compound; symmetry; system; theory; remark; result; lab value
TaNbP2; P-6m2; -; DFT (PBE); -; "directionally averaged resistivity–mean free path product 48.38 10⁻¹⁶ Ω m²; basal-plane ρλ 58.17 10⁻¹⁶ Ω m²; ρ0 × λ (∥ c) 36.19 10⁻¹⁶ Ω m²; VRH Poisson's ratio 0.242; longitudinal sound velocity vl (polycrystalline) 6.369 km/s; S-wave velocity of the polycrystalline material 3.715 km/s"; -
HfSi5C6; P3m1; -; DFT (PBEsol); -; E_form -0.16 eV/atom; -
Ba2LiAlO4; P4/mmm; -; SevenNet-0 (machine-learned potential); -; "VRH shear modulus G 34.24 GPa; Young's modulus E in the Hill approximation 89.67 GPa; C11 127.4 GPa; C12 60.18 GPa; C13 58.26 GPa; C33 102.8 GPa"; -
ordered As2Se0.5S0.5; Pc; pressure: 3 GPa; r2SCAN+D3(BJ); -; "lattice constant a 6.378 angstrom; lattice constant b 10.52 angstrom; lattice constant c 3.766 angstrom; ρ_calc 5.645 g/cc; mean nearest-neighbour distance 2.346 angstrom; minimum distance from S to its nearest neighbors 2.179 angstrom"; -
Hf2ZrTiS8; I-4; -; DFT (PBEsol); -; harmonic average of the effective mass of holes over crystal directions 0.479 m_e; -
MnCo4Ni3; P-4m2; -1.5% equibiaxial strain in (100); DFT (PBEsol); -; "density of states N(E) averaged over approximately EF ± 0.2 eV 0.975 states/eV per atom; spin polarization near the Fermi level -22.42 %; max. atomic spin moment ms 2.946 μB; total energy per atom referenced to zero strain 4.301 meV/atom; direction-averaged in-plane stress σip (positive for tension) -4.420 GPa"; -
Ba2PbGeO6; P4/mmm; lattice parameters set to Ba2PbSnO6 values; DFT (r2SCAN); -; calculated band gap Eg 0.00 eV; -
AlTaO4; P-4m2; -; DFT (PBE); -; volume per atom 10.1 Å^3/atom; AlTaO4 (C2/m): volume 11.73 Å³/atom (diffraction)
ordered Hf0.5Ti0.5N; Pmmn; -; DFT (PBE); -; density of states N(E) averaged over approximately EF ± 0.2 eV 0.371 states/eV per atom; -
NbWSSe3; P3m1; +2% equibiaxial strain in (0001); r2SCAN+rVV10; -; density of states N(E) averaged over approximately EF ± 0.2 eV 0.491 states/eV per atom; -
PbFeO2; P4/mmm; -; PET-OMat-S (machine-learned potential); -; C44 28.02 GPa; -
LaYAl2O6; R32; uniaxial strain ε = -1.2% along [0001]; DFT (PBEsol); -; ⟨ε⊥⟩ 0.235 %; -
Ga2B2N3As; Pmm2; at 4 GPa; rev-vdW-DF2; -; volume per atom 12.8 Å^3/atom; -
Sr2ZrVO6; P4/mmm; +3% equibiaxial strain in (001); DFT (PBE); -; "density of states at the Fermi level 0.271 states/eV per atom; spin polarization near the Fermi level 100 %; max. atomic spin moment ms 0.795 μB; total energy per atom referenced to zero strain 22.88 meV/atom; direction-averaged in-plane stress σip (positive for tension) 8.880 GPa"; -
Mo3NiC2; P63/mmc; -; DFT (PBE); -; magnetic moment 0.00 μB/atom; -
Y6InAlN8; C2/m; +1.5% uniaxial strain along [100]; PET-OMAD-S (machine-learned potential); -; lowest zone-center optical phonon frequency (negative if imaginary) -69.47 cm-1; -
InGaNAs; Cm; -; revPBE+D3(BJ); -; volume per atom 18.4 Å^3/atom; -
Au2InGaO4; C2/m; -; MACE-MPA-0 (machine-learned potential); -; E_form -1.17 eV/atom; -
TaIrAl2; I-4m2; -; DFT (PBEsol); -; volume per atom 15.1 Å^3/atom; -
Ir2Ni2SiGe3; Pm; -; PET-OMAD-S (machine-learned potential); -; volume per atom 13.9 Å^3/atom; -
SrZrO2Br2; P4mm; -; PBE+D3(BJ); doubtful; harmonic average of the effective mass of holes over crystal directions 1.625 m_e; -
LaCu2Si; R-3m; -; SCAN; doubtful: it includes the strain energy of another functional's geometry; E_form -0.43 eV/atom; -
Sr2TiMnO6; P4/mmm; sheared by +3% between the [110] and [001] axes; DFT (PBE); not the ground state; calculated band gap Eg 0.00 eV; -
CrMnBi2; Pnnm; -; SevenNet-l3i5 (machine-learned potential); -; "VRH shear modulus G 21.34 GPa; Young's modulus E in the Hill approximation 55.70 GPa; VRH Poisson's ratio 0.305; longitudinal sound velocity vl (polycrystalline) 2.834 km/s; S-wave velocity of the polycrystalline material 1.501 km/s; Debye characteristic temperature from elastic data 175.6 K"; -
Ba2CuS3; P-6; lattice parameters set to Ba2CuSe3 values; DFT (PBEsol); -; "density of states N(E) averaged over approximately EF ± 0.2 eV 0.736 states/eV per atom; spin polarization near the Fermi level -48.16 %; max. atomic spin moment ms 0.337 μB"; -
rocksalt ZnTe; -; -; DFT (LDA); -; volume per atom 22.3 Å^3/atom; ZnTe (F-43m): volume 28.22 Å³/atom (diffraction)
Ga2Al2P3As; Pm; uniaxial strain ε = +3.6% along [100]; PET-MAD-S 1.6 (machine-learned potential); -; "total energy per atom referenced to zero strain 9.966 meV/atom; longitudinal stress in uniaxial tension (+) or compression (−) 4.254 GPa"; -
Sr3Fe2O5Br2; I4/mmm; -; optB88-vdW; not the ground state; magnetic moment 0.64 μB/atom; -
cinnabar-type CdTe; -; -0.75% equibiaxial strain in (0001); DFT (PBE); -; "lattice constant a 4.565 angstrom; lattice constant c 10.54 angstrom; ρ_calc 6.288 g/cc; mean nearest-neighbour distance 2.876 angstrom; minimum distance from Te to its nearest neighbors 2.876 angstrom; longest Te–neighbour distance in the first coordination sphere 2.884 angstrom"; unstrained CdTe (F-43m): density 5.86 g/cm³ (300 K)
PtSnWSe6; P3m1; pressure: 0.5 GPa; rev-vdW-DF2; -; change in cell volume -1.447 %; -
SrPbTi2O6; P4/mmm; +2.25% equibiaxial strain in (001); DFT (PBE); -; volume per atom 12.7 Å^3/atom; -
Sn2Ge5C; P3m1; -; GFN1-xTB (tight binding); -; lowest zone-center optical phonon frequency (negative if imaginary) -38.26 cm-1; -